Calculated properties

We ran r2SCAN meta-GGA on SrFeReN4 (P-42c, No. 112) and found that its spin polarisation of a current along its best direction is 0.0 %, its largest altermagnetic splitting is 0.00 eV, its mean altermagnetic splitting is 0.000 eV and its lead of the best altermagnetic order over the best other is 0.0 meV per magnetic atom.
When Ce3Y4O12 (P-1) is calculated with HSE06 hybrid DFT, the calculated least direct gap is 3.83 eV.
When ScPt2Si (Pnma, No. 62) is calculated with r2SCAN meta-GGA, the volume is 16.0 Å³ per atom.
We ran r2SCAN meta-GGA on Sr2CoO3F (Aea2, No. 41) and found that its calculated band gap is 0.77 eV.
When Y2Ni2Sn (Immm, No. 71) is calculated with DFT (PBE), the magnetic moment is 0.00 μB per atom.
When BaCu2Ge2 (P4/nmm) is calculated with r2SCAN meta-GGA, the formation energy is -0.30 eV per atom.
When LiGeP (R3m, No. 160) is calculated with HSE06 hybrid DFT, the calculated least direct gap is 2.05 eV.
Experimentally, Sr2TiO4 (I4/mmm) has a band gap of 3.52 eV (powder, 295 K, diffuse reflectance). When Ruddlesden-Popper Sr2TiO4 (I4/mmm, No. 139) is calculated with r2SCANh, the calculated band gap is 3.30 eV.
When LiScZrO4 (P4_322, No. 95) is calculated with r2SCAN meta-GGA, the density is 4.00 g/cm³, the energy above competing phases is 25 meV/atom and the cohesive energy is 6.67 eV/atom.
When Ca2EuSbO6 (R3) is calculated with r2SCAN meta-GGA, the largest atomic moment is 5.95 μB, the magnetisation is 0.51 T and the lead of parallel spins over the best other order is 1 meV per magnetic atom.
We ran r2SCAN meta-GGA on Co3Sb4O6F6 (I-43m, No. 217) and found that its calculated least direct gap is 1.40 eV.
We ran r2SCAN meta-GGA on BaZn2Sb2 (I4/mmm, No. 139) and found that its bulk modulus is 43 GPa.